DFT results

Crystal & Space group & Theory & Result & observed \\
\hline
PdCu2K3Br9 & P-3m1 & r²SCAN+rVV10 & volume 26.5 Å³/atom & - \\
Bi2Ti6N & P-3m1 & r2SCAN meta-GGA & reflectance (450 nm) 43 %; reflectance (550 nm) 49 %; reflectance (633 nm) 51 %; reflectance (650 nm) 51 % & - \\
1T-RhTe2 & P-3m1 & r²SCAN+rVV10 & states at the Fermi level 0.53 per eV per atom & - \\
Rb3CrF7 & P4/mbm & r²SCAN+U shifted to the HSE06 gap & refractive index at long wavelengths 1.52; electronic permittivity 2.31; refractive index at 589 nm 1.54; birefringence at long wavelengths 0.025; birefringence at 589 nm 0.028; onset of direct absorption at 1 per μm 4.67 eV & - \\
Zn2Rh4MnGe & P4/mmm & r2SCAN meta-GGA & shear modulus 85.8 GPa; Young's modulus 225 GPa; Poisson ratio 0.31; density 10.3 g/cm³; hydrostatic bulk modulus 197 GPa; universal anisotropy index 0.31 & - \\
C8H6FNO & P2_1 & r²SCAN+rVV10 & volume 9.6 Å³/atom & volume = 10.16 Å³/atom (180 K, diffraction) \\
GaIn & P2_1/m & r2SCAN meta-GGA & reflectance (450 nm) 85 %; reflectance (550 nm) 84 %; reflectance (633 nm) 84 %; reflectance (650 nm) 84 % & - \\
Ba2OBrF & P3m1 & r²SCAN+rVV10 & energy of formation -3.21 eV/atom & - \\
AlScSr2Se5 & Cmc2_1 & r²SCAN+rVV10 shifted to the HSE06 gap & refractive index at long wavelengths 2.42; electronic permittivity 5.87; refractive index at 589 nm 2.58; birefringence at long wavelengths 0.035; birefringence at 589 nm 0.053; onset of direct absorption at 1 per μm 2.91 eV & - \\
K2Cd(SeO3)2 & R-3m & r2SCAN meta-GGA & bulk modulus 51 GPa & - \\
AlV2Ta & P4/mmm & r2SCAN meta-GGA & log moment slope with log volume 1.62; hydrostatic bulk modulus 144 GPa & - \\
TlRuS2O8 & R-3 & r2SCAN meta-GGA & electrons per atom (filled shells, Tl 6s) 2.0; band centre from the valence band top (filled shells, Tl 6s) -3.47 eV; electrons per atom (filled shells, Tl 6p) 0.4; band centre from the valence band top (filled shells, Tl 6p) -5.12 eV; electrons per atom (filled shells, Ru 4d) 6.2; band centre from the valence band top (filled shells, Ru 4d) -2.08 eV & - \\